First-principles data

| Crystal | Space group | Case | measured | Method | Remark | Result |
|---|---|---|---|---|---|---|
| Zn3BeTe4 | P-43m | under biaxial strain of -3% in the (001) plane | - | HSE06 | - | computed electronic band gap 2.55 eV |
| MgCdSSe | Pmm2 | - | - | SG4 | - | volume 25.3 A^3/atom |
| PbSrO3 | R-3 | - | - | HSE06 | doubtful | hole effective mass mh* harmonically averaged over directions 3.019 m₀ |
| BiMgBaF | P4/nmm | under biaxial strain of -2% in the (001) plane | unstrained BiMgBaF (LaOAgS-type (1111) tetragonal, P4/nmm): band gap 0.9 eV (powder, diffuse reflectance) | optB88-vdW | - | computed electronic band gap 1.32 eV |
| InAu2Ag | P4/mmm | - | - | r²SCAN | without LO-TO splitting | highest optical phonon frequency at Γ 141 cm^-1 |
| NiAs-type TiS | - | -3.6% axial strain in the [1-100] direction | unstrained TiS (P63/mmc): volume 15.18 Å³/atom (diffraction) | vdW-DF2 | - | volume 16.0 A^3/atom |
| Bi2Sb2S2TeSe3 | Cm | - | - | r2SCAN+D3(BJ) | - | highest phonon frequency at q = 0 for the cell used in the calculation 250.5 cm^-1; BiSbSTe2–BiSbSSe2 mixing energy (C2/m endmembers as reference) -9.085 meV per atom |
| C2Cl4S2 | P21/c | at 3 GPa | - | GW (G₀W₀@HSE06) | - | computed electronic band gap 5.36 eV |
| ZnIr2Zr | Fm-3m | - | - | r²SCAN | - | volume 15.6 A^3/atom |
| PtIrNiMn | Pmmm | lattice fixed to that of VNiIrPt | - | HSE06 | - | electronic density of states near the Fermi level (within about 0.2 eV) 0.529 states/eV per atom; spin polarization ratio near the Fermi energy 4.72 %; maximum site-projected spin moment 4.125 μ_B |
| Al4PAsSb2 | R3m | - | - | rev-vdW-DF2 | - | enthalpy of formation -0.31 eV per atom |
| Ta5Sc | Cmmm | - | - | PBEsol | - | minimum optical phonon frequency ω_min at the Γ point (imaginary modes negative) 72.03 cm^-1 |
| CdZr2Sc2 | I4/mmm | - | - | PBEsol | - | bulk modulus B 79 GPa |
| PdCoSi | F-43m | lattice fixed to that of IrPdSi | - | r2SCAN+rVV10 | - | electronic density of states near the Fermi level (within about 0.2 eV) 0.550 states/eV per atom; mean magnitude of the group velocity on the Fermi surface 4.945 10⁵ m/s; spin polarization ratio near the Fermi energy -57.85 %; maximum site-projected spin moment 0.557 μ_B |
| Ca4Zn2Ni3Ru | Cm | - | - | r²SCAN | - | density 4.907 g/cm3; avg. NN distance rNN 2.658 Å; lattice parameter a 6.669 Å; cell parameter along the b axis 8.849 Å; unit-cell parameter c 6.676 Å; β (conventional cell) 102.5 deg |
| NaLi3Be2Te3S | Cm | - | - | HISS | - | computed electronic band gap 3.49 eV |
| Cs3TeO4F | P-43m | under biaxial strain of +1.5% in the (111) plane | - | r²SCAN | - | static k value 7.6 |
| MnRhPtZn | F-43m | - | - | r2SCAN-L | - | volume 14.2 A^3/atom |
| MgCaGe | P4/nmm | - | - | HSE06 | - | enthalpy of formation -0.59 eV per atom |
| BiAg3K3P | R3m | - | - | r²SCAN | - | volume 29.4 A^3/atom |
| Pt2CsFr3H4 | Amm2 | under biaxial strain of +3% in the (100) plane | - | r²SCAN | - | minimum optical phonon frequency ω_min at the Γ point (imaginary modes negative) 14.57 cm^-1 |
| PtZr2S3Se3 | P3m1 | - | - | HSE06+D3(BJ) | without LO-TO splitting | highest optical phonon frequency at Γ 350 cm^-1 |
| ZnSiAs2 | R3m | - | - | HSE12 | - | volume 21.9 A^3/atom |
| InScSSe | R3m | - | - | HISS | - | computed minimum direct band gap 2.307 eV |
| Si3GeSn2 | P3m1 | under biaxial strain of -0.75% in the (0001) plane | - | MACE-MPA-0 (machine-learned potential) | - | volume 25.4 A^3/atom |
| SrB2PtO6 | R-3 | pressurized to 8 GPa | - | PBEsol | without LO-TO splitting | highest optical phonon frequency at Γ 1306 cm^-1 |
| LuGe2NbO8 | I-4 | - | - | CAM-B3LYP | - | elastic stiffness constant C33 292.1 GPa; elastic stiffness constant C44 73.47 GPa; Poisson's ratio (Hill) 0.312; polycrystalline longitudinal sound velocity 7.003 km/s; transverse wave speed cT in a polycrystalline solid 3.661 km/s; Debye temperature from elastic constants 558.4 K |
| 4H-Ag | P63/mmc | under biaxial strain of +2% in the (0001) plane | unstrained Ag (P63/mmc): volume 18.04 Å³/atom (diffraction) | r²SCAN | - | volume 17.7 A^3/atom |
| ZnSrBaTeO6 | Cm | - | - | PBEsol | - | enthalpy of formation -2.06 eV per atom |
| Ag3Ni | C2/m | - | - | LDA | - | computed electronic band gap 0.00 eV |
| Zn3STe2 | P-3m1 | - | - | MS-B86bl | - | electronic density of states near the Fermi level (within about 0.2 eV) 0.333 states/eV per atom |
| AlNiFeTi | F-43m | under biaxial strain of +1.5% in the (001) plane | - | PBEsol | without LO-TO splitting | highest optical phonon frequency at Γ 358 cm^-1 |